First-principles data

crystal, space group, system, theory, remark, volume [Å³/atom], observed
TaNiSi, "F-43m, cubic", at 20 GPa, AM05, -, 13.5, -
barium nickel trioxide, "P63mc, hexagonal", -, r2SCAN meta-GGA, doubtful, 13.2, volume = 13.20 Å³/atom (diffraction)
ordered Sc0.5Al0.5N, "I41/amd, tetragonal", -4.5% biaxial strain in the (110) plane, PET-OMat-S (machine-learned potential), -, 9.5, -
yavapaiite-type BaHfP2O8, -, -0.75% uniaxial strain along [001], DFT (PBEsol), -, 14.8, -